Computed values

Ir2 Ti1 Zn1 in Fm-3m, under biaxial strain of -2.4% in the (111) plane; PET-OMAD-S (machine-learned potential); volume: 13.4 Å^3/atom
Al1 In5 N6 in P3m1, under biaxial strain of +1.5% in the (0001) plane; PBEsol+D3; strain energy: 4.919 meV/atom; average of the two in-plane principal stresses (tension taken as positive): 3.510 GPa
indium mononitride; PET-MAD-S 1.6+D3(BJ) (machine-learned potential); GH: 54.16 GPa; aggregate Young's modulus Y (VRH): 144.2 GPa; stiffness matrix element C11: 223.6 GPa; stiffness matrix element C12: 115.7 GPa; stiffness matrix element C13: 95.16 GPa; stiffness matrix element C33: 226.5 GPa [measured: C12 = 104 GPa (wurtzite, 300 K); InN (P63mc): C11 = 225 GPa (film, grazing-incidence inelastic x-ray scattering), C13 = 108 GPa (film, grazing-incidence inelastic x-ray scattering), C33 = 265 GPa (film, grazing-incidence inelastic x-ray scattering)]
Ga1 Sb1 Se1 Te2, sheet; HSE06; theoretical electronic band gap: 1.14 eV
MgCdZn2Te4 in Cm; PBEsol (remark: doubtful); direction-averaged optical dielectric constant: 7.907; n∞ (orientational average): 2.812
Ge1 Si2 Sn1 in Pmm2; PBE0 (remark: doubtful: the step to a band edge, which was taken from another method's bands, may not hold here); theoretical electronic band gap: 1.27 eV
stishovite (silicon(IV) oxide) in P4_2/mnm; HSE06; theoretical electronic band gap: 7.11 eV [measured: optical gap = 8.75 eV (single crystal, 290 K, optical absorption threshold)]
Au1 Ge2 Pb2 in Aea2; RPBE (remark: doubtful: it includes the strain energy of another functional's geometry); heat of formation: 0.06 eV atom⁻¹
Mo2 Se3 Te1 in P3m1; PET-OMat-S (machine-learned potential) (remark: doubtful: it includes the strain energy of another functional's geometry); heat of formation: -0.53 eV atom⁻¹
Pb4SeSTe2 in P4/mmm, +1.5% shear strain between [001] and [110]; PBEsol; strain energy: 0.206 meV/atom; tangential stress: 0.194 GPa
In2 S1 Se1 in P-6m2; PBE+D3(BJ); me*: 0.10 m0
Ag2 Au1 Cu1 Sn2 in P-3m1; PET-OMat-S (machine-learned potential); lowest zone-centre optic mode frequency (negative when imaginary): 20.44 cm⁻¹
C1 Hf4 N2 in I4/mmm; SevenNet-0 (machine-learned potential); bulk modulus K: 208 GPa
tetragonal zirconium oxide, uniaxial strain ε = +0.5% along [110]; rigid-ion Morse (force field) (remark: doubtful; without LO-TO splitting); highest phonon wavenumber at q = 0 (without LO–TO splitting): 912 cm⁻¹ [measured: unstrained ZrO2 (tetragonal, P42/nmc): highest zone-centre phonon = 648 cm⁻¹ (powder, Raman spectroscopy)]
half-Heusler yttrium platinum bismuth, (111) biaxial strain, ε∥ = -4.5%, ε⊥ = 0; PET-OMat-S (machine-learned potential); strain energy: 75.28 meV/atom; average of the two in-plane principal stresses (tension taken as positive): -11.73 GPa
elemental manganese in Im-3m; PBEsol; bulk modulus K: 255 GPa [measured: Mn (I-43m): bulk modulus = 131 GPa (powder, X-ray diffraction in a diamond anvil cell to 42 GPa)]
Al1 Ga1 Lu2 O6 in R3; PBEsol; GH: 80.76 GPa; aggregate Young's modulus Y (VRH): 211.8 GPa; stiffness matrix element C11: 326.8 GPa; stiffness matrix element C12: 152.7 GPa; stiffness matrix element C13: 124.3 GPa; stiffness matrix element C33: 250.1 GPa
Co1 Fe1 Ni4 Pt2 in Pmmm, under biaxial strain of +0.8% in the (001) plane; LDA; volume: 11.6 Å^3/atom
Al1 In4 N5 in C2/m, under biaxial strain of -2% in the (001) plane; PBEsol; maximum first-shell Al–neighbour separation r_max: 2.173 Å; out-of-plane strain ε⊥ for the (001) orientation: 1.612 %
WMoIrCoCu4 in Amm2, +1% biaxial strain in the (001) plane; rev-vdW-DF2; D(E) averaged from about 0.2 eV below to about 0.2 eV above EF: 0.955 states/eV per atom
Hg1 I6 Pb2 in P3m1; PBEsol+D3; harmonic mean of the directional hole effective masses: 0.543 m0
N2 Ta1 V1 in P-6m2, ordered, space group P-6m2, 100% unlike pairs; r2SCAN; calculated density: 9.486 g/cm³; mean distance to the closest neighbouring atom: 2.039 Å
Hg1 P4 in P2_1/c; r2SCAN; volume: 21.7 Å^3/atom
hafnium(IV) selenide, sheet, -0.5% in-plane biaxial strain; PBEsol; E_vac − E_CBM: 5.56 eV
Fe3 Li3 O8 Te1 in R-3m, uniaxial strain ε = -0.8% along [0001]; r2SCAN+rVV10; magnetic moment: 0.87 μ_B/atom
NaMnF3 in Pm-3m; r2SCAN (remark: not the ground state); magnetic moment: 1.00 μ_B/atom
insoluble anhydrite (anhydrous calcium sulfate), uniaxial strain ε = -0.8% along [100]; LDA; theoretical electronic band gap: 6.08 eV
boron monoarsenide in F-43m, using the BP cell parameters; HSEsol; theoretical Eg (direct): 4.351 eV [measured: unstrained BAs (zinc blende, F-43m): smallest direct gap = 4.12 eV (300 K, spectroscopic ellipsometry)]
C1 N4 Nb3 Zr2 in Immm; PBE; heat of formation: -1.17 eV atom⁻¹
gallium(III) antimonide; PET-MAD-S 1.6 (machine-learned potential); heat of formation: -0.24 eV atom⁻¹ [measured: formation enthalpy = -41.8 kJ/mol, or -0.217 eV/atom (298 K)]
Ge2STe in Cm, -1% biaxial strain in the (001) plane; PBEsol; strain energy: 1.294 meV/atom; average of the two in-plane principal stresses (tension taken as positive): -0.822 GPa
Al1 Ga1 N2 in P3m1, under biaxial strain of +1.5% in the (11-20) plane; r2SCAN; volume: 11.2 Å^3/atom